[Boltzmann equation in PET-MAD, on a structure that the potential relaxed and DFT didn't] Hg2GeTe4 (I-4), temperature: 300: average phonon thermal conductivity at 300 K from Boltzmann transport with an ML potential = 1.04 W/(m K), phonon thermal conductivity in the direction of highest conductivity at 300 K from Boltzmann transport calculations with an ML potential = 1.16 W/(m K), min. principal κ_L (300 K, BTE, MLIP) = 0.81 W/(m K), max/min LTC anisotropy at 300 K (MLIP-BTE) = 1.44, directionally averaged lattice thermal conductivity κ_L of the isotopically pure crystal at 300 K from the phonon BTE with an ML potential = 1.05 W/(m K), average phonon linewidth-to-frequency ratio at 300 K from the Boltzmann transport equation with a machine-learned interatomic potential = 2.90 % [expt.: thermal conductivity = 1 W/(m K) (polycrystal, 323 K, less the electrons' part)]
[Boltzmann equation in PET-MAD, on a structure that the potential relaxed and DFT didn't] BaPbS3 (Pnma, orthorhombic), temperature: 300: average phonon thermal conductivity at 300 K from Boltzmann transport with an ML potential = 1.73 W/(m K), phonon thermal conductivity in the direction of highest conductivity at 300 K from Boltzmann transport calculations with an ML potential = 2.45 W/(m K), min. principal κ_L (300 K, BTE, MLIP) = 1.37 W/(m K), max/min LTC anisotropy at 300 K (MLIP-BTE) = 1.79, directionally averaged lattice thermal conductivity κ_L of the isotopically pure crystal at 300 K from the phonon BTE with an ML potential = 1.74 W/(m K), average phonon linewidth-to-frequency ratio at 300 K from the Boltzmann transport equation with a machine-learned interatomic potential = 2.90 %
[Boltzmann equation in PET-MAD, on a structure that the potential relaxed and DFT didn't] LaZnGaAs2O (P-3m1, trigonal), temperature: 300: average phonon thermal conductivity at 300 K from Boltzmann transport with an ML potential = 4.97 W/(m K), phonon thermal conductivity in the direction of highest conductivity at 300 K from Boltzmann transport calculations with an ML potential = 7.03 W/(m K), min. principal κ_L (300 K, BTE, MLIP) = 0.83 W/(m K), max/min LTC anisotropy at 300 K (MLIP-BTE) = 8.51, directionally averaged lattice thermal conductivity κ_L of the isotopically pure crystal at 300 K from the phonon BTE with an ML potential = 5.05 W/(m K), average phonon linewidth-to-frequency ratio at 300 K from the Boltzmann transport equation with a machine-learned interatomic potential = 1.78 %
[Boltzmann equation in PET-MAD, on a structure that the potential relaxed and DFT didn't] Au3TaTe4 (P-43m), temperature: 300: average phonon thermal conductivity at 300 K from Boltzmann transport with an ML potential = 1.16 W/(m K), phonon thermal conductivity in the direction of highest conductivity at 300 K from Boltzmann transport calculations with an ML potential = 1.16 W/(m K), min. principal κ_L (300 K, BTE, MLIP) = 1.16 W/(m K), max/min LTC anisotropy at 300 K (MLIP-BTE) = 1.00, directionally averaged lattice thermal conductivity κ_L of the isotopically pure crystal at 300 K from the phonon BTE with an ML potential = 1.16 W/(m K), average phonon linewidth-to-frequency ratio at 300 K from the Boltzmann transport equation with a machine-learned interatomic potential = 3.93 %
[Boltzmann equation in PET-MAD, on a structure that the potential relaxed and DFT didn't] BaSr2HgHf2Zr2O12 (C2, monoclinic), temperature: 300: average phonon thermal conductivity at 300 K from Boltzmann transport with an ML potential = 1.75 W/(m K), phonon thermal conductivity in the direction of highest conductivity at 300 K from Boltzmann transport calculations with an ML potential = 1.84 W/(m K), min. principal κ_L (300 K, BTE, MLIP) = 1.65 W/(m K), max/min LTC anisotropy at 300 K (MLIP-BTE) = 1.11, directionally averaged lattice thermal conductivity κ_L of the isotopically pure crystal at 300 K from the phonon BTE with an ML potential = 1.76 W/(m K), average phonon linewidth-to-frequency ratio at 300 K from the Boltzmann transport equation with a machine-learned interatomic potential = 5.18 %
[Boltzmann equation in PET-MAD, on a structure that the potential relaxed and DFT didn't] InMo2ReO8 (Cm, monoclinic), temperature: 300: average phonon thermal conductivity at 300 K from Boltzmann transport with an ML potential = 12.92 W/(m K), phonon thermal conductivity in the direction of highest conductivity at 300 K from Boltzmann transport calculations with an ML potential = 16.03 W/(m K), min. principal κ_L (300 K, BTE, MLIP) = 7.53 W/(m K), max/min LTC anisotropy at 300 K (MLIP-BTE) = 2.13, directionally averaged lattice thermal conductivity κ_L of the isotopically pure crystal at 300 K from the phonon BTE with an ML potential = 13.11 W/(m K), average phonon linewidth-to-frequency ratio at 300 K from the Boltzmann transport equation with a machine-learned interatomic potential = 0.79 %
[Boltzmann equation in PET-MAD, on a structure that the potential relaxed and DFT didn't] ordered Ga0.25Al0.75Sb (P-43m, cubic), temperature: 300: average phonon thermal conductivity at 300 K from Boltzmann transport with an ML potential = 32.24 W/(m K), phonon thermal conductivity in the direction of highest conductivity at 300 K from Boltzmann transport calculations with an ML potential = 32.24 W/(m K), min. principal κ_L (300 K, BTE, MLIP) = 32.24 W/(m K), max/min LTC anisotropy at 300 K (MLIP-BTE) = 1.00, directionally averaged lattice thermal conductivity κ_L of the isotopically pure crystal at 300 K from the phonon BTE with an ML potential = 32.74 W/(m K), average phonon linewidth-to-frequency ratio at 300 K from the Boltzmann transport equation with a machine-learned interatomic potential = 0.40 %
[Boltzmann equation in PET-MAD, on a structure that the potential relaxed and DFT didn't] LaAcAs2 (R-3m, rhombohedral), temperature: 300: average phonon thermal conductivity at 300 K from Boltzmann transport with an ML potential = 8.55 W/(m K), phonon thermal conductivity in the direction of highest conductivity at 300 K from Boltzmann transport calculations with an ML potential = 8.81 W/(m K), min. principal κ_L (300 K, BTE, MLIP) = 8.04 W/(m K), max/min LTC anisotropy at 300 K (MLIP-BTE) = 1.10, directionally averaged lattice thermal conductivity κ_L of the isotopically pure crystal at 300 K from the phonon BTE with an ML potential = 8.55 W/(m K), average phonon linewidth-to-frequency ratio at 300 K from the Boltzmann transport equation with a machine-learned interatomic potential = 0.62 %